Calculated properties

| Crystal | Symmetry | System | Method | Remark | Result | experiment |
|---|---|---|---|---|---|---|
| SnS2 (stannic sulfide) | - | nanosheet, both in-plane lattice constants changed by +1.5% | PW91 | - | energy relative to the unstrained cell 4.587 meV/atom; mean in-plane stress, positive in tension 1.186 N/m | - |
| tetragonal HfN3NbZr | I4mm | (001) in-plane biaxial strain of +3% | PBEsol | - | volume 12 Å³/atom | - |
| FeSb2S4 | Pnma | at 3 GPa | PBEsol | doubtful | lattice constant a 10.81 Å; lattice constant b 3.572 Å; lattice constant c 13.12 Å; density 5.603 g/cm³; mean distance to the nearest neighbour 2.317 Å; shortest distance from Fe to its first shell of neighbours 2.163 Å | FeSb2S4 (berthierite, Pnma) at ambient pressure: density 4.64 g/cm³; FeSb2S4 (orthorhombic berthierite, Pnma): a = 11.385, b = 3.765, c = 14.147 Å (Pnma setting, powder XRD, on the paper's own axes) |
| cuprite-type disilver oxide | - | - | PBEsol+SOC | - | lowest optical phonon at the zone centre (negative if imaginary) 42.81 cm⁻¹ | - |
| monoclinic AlB5P6 | Cm | -1.6% [100] uniaxial strain | PET-OMat-S (machine-learned potential) | - | volume 13 Å³/atom | - |
| cubic Co2FeS4 | Fd-3m | - | r2SCAN | - | density of states within about 0.4 eV of the Fermi level 0.675 states/eV per atom | - |
| Ge2Sc2SeTe4 | Cm | - | r2SCAN | without LO-TO splitting | top optical phonon 227 cm-1 | - |
| tetragonal Al (aluminium) | I41/amd | - | SevenNet-l3i5 (machine-learned potential) | - | volume 19 Å³/atom | Al (Fm-3m): volume 16.60 Å³/atom (diffraction) |
| cubic YZn | Pm-3m | at the lattice parameters of LaZn | PBE | doubtful | mean Fermi velocity 3.207 10⁵ m/s | - |
| Hf2Zr2NbN5 | R-3m | - | PET-OMat-S (machine-learned potential) | - | volume 12 Å³/atom | - |
| trigonal HfS2Se2Zr | P-3m1 | (0001) in-plane biaxial strain of +2% | LDA (VWN) | - | calculated band gap 0.3 eV | - |
| cubic As4Si3 | P-43m | - | PBE | - | mean electron mass 0.29 m_e | - |
| orthorhombic BaO6Ru2Sr | Imm2 | (001) in-plane biaxial strain of -1.6% | PBE | - | longest distance from Sr to its first shell of neighbours 3.229 Å; strain normal to the (001) plane 1.368 % | - |
| trigonal Bi3GeSbTe7 | P3m1 | - | LDA | - | hole mass (harmonic mean over directions) 0.075 m_e | - |
| alpha-chromium sesquioxide | - | - | PBE+U | - | largest spin moment on one atom 2.912 μB | ordered moment 2.76 μB (for Cr, extrapolated to 0 K) |
| tellurium-I | - | - | PBE | - | volume 35 Å³/atom | volume 33.77 Å³/atom (diffraction) |
| zinc-blende ZnSe | F-43m | (110) in-plane biaxial strain of -1.5% | Stillinger-Weber (force field) | - | energy relative to the unstrained cell 3.443 meV/atom; mean in-plane stress, positive in tension -1.646 GPa | - |
| monoclinic Al4Ga4NP7 | Cm | [001], [010] shear strain component = +2.4% | PBE | - | energy relative to the unstrained cell 1.547 meV/atom; shear stress 1.057 GPa | - |
| hexagonal AlHfW | P-6m2 | - | PBE | - | volume 18 Å³/atom | - |
| hexagonal Bi5Hf3La | P-62m | at 1.5 GPa | PBE | - | change in volume -3.722 % | - |
| trigonal SiSn | P3m1 | - | RPBE | - | density of states within about 0.2 eV of the Fermi level 0.161 states/eV per atom | - |
| rhombohedral HfN2Ta | R3m | - | PET-MAD-S 1.6 (machine-learned potential) | - | volume 14 Å³/atom | - |
| PbSeO4 | C2/c | - | TPSS | doubtful: it includes the strain energy of another functional's geometry | energy of formation -0.8 eV/atom | PbSeO4 (P21/c): formation enthalpy -1.052 eV/atom (298 K) |
| ZrS2 (zirconium disulphide) | - | nanosheet | PBE | - | ionization energy 6.9 eV | - |
| 19H-carborundum | - | (0001) in-plane biaxial strain of -1.2% | Vashishta (force field) | - | volume 10 Å³/atom | unstrained SiC (P3m1): volume 10.34 Å³/atom (diffraction) |
| rhombohedral AsBInN | R3m | at 2 GPa | LDA | - | calculated band gap 0.0 eV | - |
| tetragonal InN2Y | P4/nmm | (001) in-plane biaxial strain of +1.5% | MACE-MPA-0+D3(BJ) (machine-learned potential) | - | energy relative to the unstrained cell 5.528 meV/atom; mean in-plane stress, positive in tension 4.193 GPa | - |
| tetragonal AlO6Pb2Ta | P4/mmm | (001) in-plane biaxial strain of -1% | PBE | - | strain normal to the (001) plane 0.872 % | - |
| trigonal MoO9W2 | P-3m1 | -1.5% [0001] uniaxial strain | r2SCAN | - | mean transverse strain 0.554 % | - |
| Mo3Se5S | - | sheet, +1.5% biaxial strain in its plane | PBE | - | mean distance to the nearest neighbour 2.494 Å; height between the outermost atoms 3.358 Å; shortest distance from Mo to its first shell of neighbours 2.421 Å; longest distance from Mo to its first shell of neighbours 2.557 Å | - |
| monoclinic Ge3Mo2Si5W2 | Pm | - | PBEsol | - | energy of formation -0.4 eV/atom | - |
| CeAlSn | I41md | - | vdW-DF-cx | - | calculated band gap 0.0 eV | - |